When HfZr2MoN4 [P3m1] is calculated with PBEsol+DMFT, the largest persistent d-electron local moment in the paramagnet is 0.190 μB, the instantaneous d-shell moment (maximum over sites) is 1.691 μB and the quasiparticle mass renormalisation is 1.077.
When CoSi2 [I4/mcm] (at 3 GPa) is calculated with SCAN+rVV10, the density of states within about 0.2 eV of the Fermi energy is 0.308 states/eV per atom.
We ran PBEsol on Ti2S [P63/mmc] (remark: without LO-TO splitting) and found that its maximum zone-center phonon frequency (no LO-TO splitting) is 371 cm^-1.
When A-Gd2O3 (-2.4% (10-10) biaxial strain) is calculated with HISS, the magnetic moment per atom is 2.80 μB per atom.
When zinc lanthanum silicide (Zn2LaSi2) [P4/mmm, no. 123] is calculated with r2SCAN, the E_f is -0.42 eV atom⁻¹.
When CaLi2In intermetallic [Fm-3m, no. 225] is calculated with rSCAN, the calculated VBM–CBM gap is 0.00 eV.
When magnesium gold nitride (Mg2AuN) [R3m, no. 160] is calculated with r2SCAN, the density of states within about 0.2 eV of the Fermi energy is 0.147 states/eV per atom.
In the lab, unstrained V3Ge (Pm-3n) shows a band gap of 0 eV (a metal, no gap). We ran r2SCAN on A15 V3Ge [Pm-3n, no. 223] ([001] axis strained uniaxially by -1.5%) and found that its calculated VBM–CBM gap is 0.00 eV.
We ran SevenNet-0 (machine-learned potential) on Mg2ZnBN3 [P63/mmc, no. 194] and found that its lowest optical phonon frequency at Γ (imaginary shown as negative) is 45.68 cm^-1.
We ran PBEsol on β-MgAgSb (+0.75% (100) biaxial strain) (remark: without LO-TO splitting) and found that its maximum zone-center phonon frequency (no LO-TO splitting) is 209 cm^-1.
As measured, CuAlSe2 (I-42d) has a band gap of 2.6 eV. We ran PBEsol on CuAu-ordered CuAlSe2 [P-4m2] and found that its calculated VBM–CBM gap is 0.68 eV.
When NaTlSSe [I212121, no. 24] is calculated with LDA, the average volume per atom is 28.4 Å³ per atom.
When CuGa3P2Se2 [P-4m2, no. 115] (in the unit cell of CuAl3P2Se2) is calculated with r2SCAN, the calculated VBM–CBM gap is 0.84 eV.
When copper silicide (Cu5Si) [P-62m, no. 189] is calculated with PBEsol, the bulk resistivity × MFP, basal plane is 8.705 10⁻¹⁶ Ω m², the product of resistivity and electron mean free path along the c direction is 7.141 10⁻¹⁶ Ω m², the Poisson's ratio (Voigt–Reuss–Hill average) is 0.348, the polycrystalline P-wave velocity is 5.424 km s⁻¹, the polycrystalline shear wave velocity is 2.618 km s⁻¹ and the elastic Debye temperature θD is 389.0 K.
When V2Fe intermetallic [P-3m1, no. 164] (2.5 GPa) is calculated with PBEsol+DMFT, the largest persistent d-electron local moment in the paramagnet is 0.188 μB, the instantaneous d-shell moment (maximum over sites) is 1.864 μB and the quasiparticle mass renormalisation is 1.285.
When Mg3CuAg2 [P4/mmm] is calculated with PBEsol, the electrical resistivity at 300 K is 4.1 micro-ohm cm.
When Ga2BP3 [Cmc21, no. 36] ([010] axis strained uniaxially by +0.75%) is calculated with HSE06, the calculated VBM–CBM gap is 1.78 eV.
When thallium potassium gallium fluoride (Tl2KGaF6) [Fm-3m, no. 225] is calculated with HSE06+BSE, the n(589 nm) with excitonic effects is 1.845.
We ran SG4 on AlB3P3As [Pm, no. 6] and found that its average volume per atom is 14.0 Å³ per atom.
We ran PBEsol on In2Ga2Sb3As [P3m1, no. 156] and found that its lowest optical phonon frequency at Γ (imaginary shown as negative) is 29.54 cm^-1.
When silver scandium fluoride (Ag2ScF5) [Immm, no. 71] is calculated with r2SCAN+D3(BJ)-ATM, the lowest optical phonon frequency at Γ (imaginary shown as negative) is 72.79 cm^-1, the ⟨ε∞⟩ is 2.837 and the long-wavelength refractive index n∞ averaged over polarisation directions is 1.684.
We ran WC on lithium tantalum oxide (Li7TaO6) [R3, no. 146] ([0001] axis strained uniaxially by +1.2%) and found that its average volume per atom is 9.4 Å³ per atom.
We ran HSE06 on rock salt GaN (-1% (111) biaxial strain) and found that its lowest optical phonon frequency at Γ (imaginary shown as negative) is 278.2 cm^-1.
We ran TASK on Ba2Mg2As2O [P63/mmc] and found that its effective mass of electrons is 0.37 mₑ.